## orthorhombic Ti<sub>2</sub>La<sub>2</sub>O<sub>7</sub> (Cmc2<sub>1</sub>)
r2SCAN results
highest mode slope: 0.4 cm-1/GPa
highest mode Gruneisen parameter: 0.06
bulk modulus: 133 GPa

## HfBa<sub>4</sub>O<sub>6</sub> (R-3c)
r2SCAN results
highest mode slope: 4.8 cm-1/GPa
highest mode Gruneisen parameter: 0.68
least Gruneisen parameter of modes from 50 cm-1: 0.6
bulk modulus: 83 GPa

## NiSeO4 (Cmcm)
r2SCAN+U results
highest mode slope: 2.8 cm-1/GPa
highest mode Gruneisen parameter: 0.23
least Gruneisen parameter of modes from 50 cm-1: 0.16
bulk modulus: 78 GPa

## Ag<sub>2</sub>CO<sub>3</sub> (P2<sub>1</sub>/m)
r2SCAN results
highest mode slope: 6.9 cm-1/GPa
highest mode Gruneisen parameter: 0.21
least Gruneisen parameter of modes from 50 cm-1: -0.2
bulk modulus: 46 GPa

## cubic Laves phase Ni<sub>2</sub>Sc
r2SCAN results
highest mode slope: 4.8 cm-1/GPa
highest mode Gruneisen parameter: 2.27
least Gruneisen parameter of modes from 50 cm-1: 0.5
bulk modulus: 156 GPa

## beta-RuP<sub>4</sub> (P-1)
r2SCAN results
highest mode slope: 4.0 cm-1/GPa
highest mode Gruneisen parameter: 1.19
least Gruneisen parameter of modes from 50 cm-1: 0.4
bulk modulus: 157 GPa

## Mg2GeSiN4 (Pmn21)
r2SCAN results
highest mode slope: 4.9 cm-1/GPa
highest mode Gruneisen parameter: 0.98
least Gruneisen parameter of modes from 50 cm-1: -0.5
bulk modulus: 174 GPa

## V3GaC (Cmcm)
r2SCAN results
highest mode slope: 3.5 cm-1/GPa
highest mode Gruneisen parameter: 0.96
least Gruneisen parameter of modes from 50 cm-1: -0.1
bulk modulus: 191 GPa

## α-P3N5 (C2/c)
r2SCAN results
highest mode slope: 11.4 cm-1/GPa
highest mode Gruneisen parameter: 1.22
bulk modulus: 150 GPa
experiment: P3N5 (Imm2): bulk modulus 130.3 GPa (powder, high-pressure XRD)

## YbCuBi (P63mc)
r2SCAN results
highest mode slope: 4.5 cm-1/GPa
highest mode Gruneisen parameter: 1.70
least Gruneisen parameter of modes from 50 cm-1: 1.1
bulk modulus: 56 GPa

## chalcopyrite AlCuS<sub>2</sub>
r2SCAN results
highest mode slope: 7.0 cm-1/GPa
highest mode Gruneisen parameter: 1.40
least Gruneisen parameter of modes from 50 cm-1: -0.1
bulk modulus: 88 GPa
experiment: bulk modulus 99 GPa (300 K, X-ray diffraction under pressure)

## cubic Laves phase Co<sub>2</sub>Y (Fd-3m)
r2SCAN results
highest mode slope: 5.6 cm-1/GPa
highest mode Gruneisen parameter: 2.66
least Gruneisen parameter of modes from 50 cm-1: 0.57
bulk modulus: 117 GPa

## Gd6MoO12 (R-3)
r2SCAN results
highest mode slope: 4.6 cm-1/GPa
highest mode Gruneisen parameter: 0.93
least Gruneisen parameter of modes from 50 cm-1: 0.77
bulk modulus: 149 GPa

## Ni<sub>6</sub>Si<sub>2</sub>B (P-62m)
r2SCAN results
highest mode slope: 3.9 cm-1/GPa
highest mode Gruneisen parameter: 1.54
least Gruneisen parameter of modes from 50 cm-1: 0.97
bulk modulus: 231 GPa

## Lu<sub>2</sub>BaO<sub>4</sub> (Pnma)
r2SCAN results
highest mode slope: 5.3 cm-1/GPa
highest mode Gruneisen parameter: 1.23
least Gruneisen parameter of modes from 50 cm-1: 0.3
bulk modulus: 135 GPa

## HgCu<sub>2</sub>GeSeS<sub>3</sub> (Cm)
r2SCAN results
highest mode slope: 7.9 cm-1/GPa
highest mode Gruneisen parameter: 1.59
least Gruneisen parameter of modes from 50 cm-1: 0.6
bulk modulus: 73 GPa